Simulation summary

## monoclinic ordered SnS0.75Se1.25 (Cm), under biaxial strain of -4.5% in the (010) plane
rev-vdW-DF2 results
remark: doubtful: the gap is so narrow that the bands may be crossed or inverted
theoretical band gap Eg: 0.05 eV

## In3Al3P4As2 (Cm), +1.6% biaxial strain in the (010) plane
PBEsol results
theoretical band gap Eg: 1.08 eV

## trigonal CdHgSTe (P3m1), +2% (0001) biaxial strain, out-of-plane dimension fixed
HSE06 results
theoretical band gap Eg: 0.00 eV

## orthorhombic CuMg6Sb (Amm2)
r2SCAN results
theoretical band gap Eg: 0.00 eV

## monoclinic wolframite scandium niobate
GW (G0W0@PBE) results
theoretical band gap Eg: 5.21 eV
observed: band gap = 4.8 eV (monoclinic wolframite-type, powder, UV-vis diffuse reflectance)

## cubic ordered Mg0.75Cd0.25O (Pm-3m), under biaxial strain of -1% in the (001) plane
HSE06@PBE results
theoretical band gap Eg: 2.63 eV

## rhombohedral titanium dioxide (TiO2) (R-3m)
PBE results
theoretical band gap Eg: 3.23 eV
observed: TiO2 (I41/amd): optical gap = 3.2 eV (the edge, not the first allowed direct transition, at room temperature, by optical absorption)

## trigonal AlGa2Sb3 (P3m1)
GLLB-SC results
theoretical band gap Eg: 0.33 eV